First-principles data

hexagonal VCo3 (P6_3/mmc, No. 194) by rev-vdW-DF2 => net magnetic moment μ 0.0 μ_B/atom
α-cerium dicarbide by r2SCAN (remark: in its own antiferromagnetic order) => net magnetic moment μ 0.0 μ_B/atom
cubic GdIn3 (Pm-3m, No. 221) by B3LYP (remark: in its own antiferromagnetic order) => net magnetic moment μ 0.0 μ_B/atom
hcp holmium by PBE (remark: 4f moments left out) => net magnetic moment μ 0.0 μ_B/atom; vs lab value: saturation moment per atom = 10.34 μB (hcp, 0 K)
tetragonal Tl-2212 (Tl2Ba2CaCu2O8) (I4/mmm, No. 139) by revPBE => net magnetic moment μ 0.0 μ_B/atom
wolframite nickel tungstate by vdW-DF-cx (remark: in its own antiferromagnetic order) => net magnetic moment μ 0.0 μ_B/atom
hexagonal Co2Al5 (P6_3/mmc, No. 194) by r2SCAN+rVV10 => net magnetic moment μ 0.0 μ_B/atom
cubic copper aluminate (CuAl2O4) (Fd-3m, No. 227) by HSE06+D3 (remark: in its own antiferromagnetic order) => net magnetic moment μ 0.0 μ_B/atom
cubic cerium dialuminide (CeAl2) (Fd-3m, No. 227) by revPBE => net magnetic moment μ 0.3 μ_B/atom
Heusler Ni2VSn (Fm-3m) by r2SCAN+D3 (remark: in its own antiferromagnetic order) => net magnetic moment μ 0.0 μ_B/atom
hcp cobalt (P6_3/mmc, No. 194) by r2SCAN+D4 => net magnetic moment μ 1.7 μ_B/atom; vs lab value: saturation moment per atom = 1.715 μB (hcp, 0 K)
CdCl2-type nickel iodide by rev-vdW-DF2 (remark: in its own antiferromagnetic order) => net magnetic moment μ 0.0 μ_B/atom
LiFePO4 (Pnma) by rVV10 (remark: in its own antiferromagnetic order) => net magnetic moment μ 0.0 μ_B/atom; vs lab value: saturation moment per atom = 0.6286 μB (orthorhombic olivine, single crystal, in a saturating field, 5 K, pulsed-field magnetization)
hexagonal diiron phosphide (Fe2P) (P-62m, No. 189) by vdW-DF-cx (remark: in its own antiferromagnetic order) => net magnetic moment μ 0.0 μ_B/atom; vs lab value: saturation moment per atom = 0.98 μB (single crystal, 4.2 K, magnetization along the principal axes)
hexagonal vanadium disilicide by r2SCAN+D3 => net magnetic moment μ 0.1 μ_B/atom
L12 Mn3Ir by PBE => net magnetic moment μ 0.4 μ_B/atom
Ti4O7 (P-1) by r2SCAN => net magnetic moment μ 0.2 μ_B/atom
LaNiO2 (P4/mmm) by RPBE (remark: in its own antiferromagnetic order) => net magnetic moment μ 0.0 μ_B/atom
tetragonal Li2EuGeS4 (I-42m, No. 121) by r2SCAN+D4 (remark: in its own antiferromagnetic order) => net magnetic moment μ 0.0 μ_B/atom
β-pyrochlore CsOs2O6 by LDA => net magnetic moment μ 0.0 μ_B/atom
tetragonal Na2MnGe2Se6 (I4/mcm, No. 140) by vdW-DF2 (remark: in its own antiferromagnetic order) => net magnetic moment μ 0.0 μ_B/atom
hexagonal Ti5Ge3 (P6_3/mcm, No. 193) by OFR2 => net magnetic moment μ 0.0 μ_B/atom
spinel cadmium chromite by rev-vdW-DF2 (remark: in its own antiferromagnetic order) => net magnetic moment μ 0.0 μ_B/atom
half-Heusler titanium cobalt antimonide by rev-vdW-DF2 => net magnetic moment μ 0.0 μ_B/atom